First-principles data

Cd₂ZnS₃ (space group P3m1)
functional: PBE0@PBE
computed band gap: 2.97 eV

AgBr (space group Fm-3m), on the lattice of AgCl
functional: WC
mean electron mass: 0.18 electron masses
experiment: unstrained AgBr (Fm-3m): electron mass = 0.29 m_e

alpha-MgCl₂, (0001)-plane biaxial strain: -1.2%
functional: PBE+D3(BJ)
strain normal to the (0001) plane: 0.742 %

ZrS (space group P63/mmc)
functional: DFT-LDA
volume: 16.7 Å³ per atom
experiment: ZrS (P4/nmm): volume = 19.88 Å³/atom (diffraction)

4H-SnS₂
functional: PBE+D3(BJ)
lattice constant a: 3.669 Å
lattice constant c: 11.60 Å
density: 4.490 g/cm³
mean distance to the nearest neighbour: 2.584 Å
shortest distance from Sn to another atom: 2.583 Å
experiment: a = 3.649 Å (C27 polytype); SnS2 (P-3m1): density = 4.5 g/cm³ (288 to 298 K)

InGaAl₂Sb₄ (space group Cm)
functional: DFT-LDA
mean electron mass: 0.03 electron masses

ZrNbWC3 (space group P3m1)
functional: GGA-PBEsol
energy of formation: -0.52 eV per atom

YScIn2N4 (space group Pmmm)
functional: PET-MAD-S 1.6 (machine-learned potential)
remark: without LO-TO splitting
top optical phonon: 585 cm⁻¹

CaAu5 (space group F-43m), -1% biaxial strain in the (111) plane
functional: r²SCAN
computed band gap: 0.00 eV
experiment: unstrained CaAu5 (AuBe5 type, F-43m): band gap = 0 eV (a metal, no gap)

CdCr₂S₄ thiospinel, (001)-plane biaxial strain: +0.5%
functional: r²SCAN
net moment: 0.86 μB per atom
experiment: unstrained CdCr2S4 (Fd-3m): saturation moment per atom = 0.8571 μB

Ta2W2MoN5 (space group P3m1), +2.4% biaxial strain in the (0001) plane
functional: GGA-PBEsol
lattice constant a: 2.955 Å
lattice constant c: 14.07 Å
density: 13.98 g/cm³
mean distance to the nearest neighbour: 2.197 Å
shortest distance from W to its first shell of neighbours: 2.168 Å
longest distance from W to its first shell of neighbours: 2.222 Å

Sn2SeTe (space group R-3m)
functional: SevenNet-l3i5 (machine-learned potential)
energy of formation: -0.36 eV per atom

4H-Au (space group P63/mmc), +1.5% uniaxial strain along [0001], other dimensions held
functional: GGA-PBEsol
remark: doubtful: the k-mesh, or the interpolation on it, may be too coarse
density of states within about 0.2 eV of the Fermi level: 0.297 states/eV per atom

TiVO₄ (space group R-3m)
functional: BLYP
density of states within about 0.2 eV of the Fermi level: 0.518 states/eV per atom
spin polarisation near the Fermi level: 100 %
largest spin moment on one atom: 1.033 μB

YNbO₄ (space group P2/c), Pc before optimization
functional: GGA-PBEsol
density: 5.662 g/cm³
mean distance to the nearest neighbour: 1.967 Å
lattice constant a: 5.090 Å
lattice constant b: 5.395 Å
lattice constant c: 5.281 Å
β of the conventional cell: 96.10 °
experiment: YNbO4 (C2/c): density = 5.52 g/cm³

CuGaSSe (space group Cc), (100)-plane biaxial strain: -1.2%
functional: GGA-PBE
mean electron mass: 0.07 electron masses

BiSb₃SeTe₅ (space group Cm), (100)-plane biaxial strain: -1.5%
functional: PBE+D3(BJ)
volume: 30.7 Å³ per atom

FeCoNi (space group P2/m), +1.6% uniaxial strain along [001]
functional: GGA-PBEsol
computed band gap: 0.00 eV

Hf₃V₅N₈ (space group Pmm2)
functional: WC
remark: doubtful: it includes the strain energy of another functional's geometry
energy of formation: -1.66 eV per atom

NbAs (space group I41md), -2% biaxial strain in the (110) plane
functional: DFT-LDA
energy relative to the unstrained cell: 19.13 meV/atom
mean in-plane stress, positive in tension: -9.438 GPa

In6PAs5 (space group P3m1)
functional: B3LYP
computed band gap: 0.75 eV

BaSrTi₂O₆ (space group Fm-3m), uniaxial strain ε = -1.5% along [111]
functional: CHGNet 0.3.0 (machine-learned potential)
remark: without LO-TO splitting
top optical phonon: 794 cm⁻¹

CuAg2TeS3I (space group Cm)
functional: GGA-PBE
mean distance from the I site to its first shell of neighbours: 2.736 Å

InAgZr₂O₆ (space group I-42m)
functional: revTPSS
mean electron mass: 0.29 electron masses

BaSrZr₂O₆ (space group P4/mmm), uniaxial strain ε = +1.6% along [001]
functional: MACE-MPA-0+D3(BJ) (machine-learned potential)
volume: 15.0 Å³ per atom

Zr₄LiAlC₂ (space group P-6m2)
functional: PET-OMat-S (machine-learned potential)
remark: without LO-TO splitting
top optical phonon: 557 cm⁻¹

CsPbI₃ (space group Pm-3m)
functional: MACE-MPA-0 (machine-learned potential)
volume: 52.7 Å³ per atom
experiment: CsPbI3 (Pnma): volume = 47.46 Å³/atom (295 K, diffraction)

Ge₂Si (space group Imm2)
functional: DFT-LDA
computed band gap: 0.48 eV

Ga₄TeSeS₂ (space group Fmm2), uniaxial strain ε = -1.5% along [001]
functional: r²SCAN
computed smallest direct gap: 0.228 eV

AuCu3-type LuGa₃
functional: GGA-PBEsol
remark: doubtful
mean Fermi velocity: 7.227 10⁵ m/s

Re3P (space group I-42m)
functional: GGA-PBE
density of states within about 0.4 eV of the Fermi level: 0.605 states/eV per atom

WS2, sheet
functional: revPBE
remark: without LO-TO splitting
top optical phonon: 419 cm⁻¹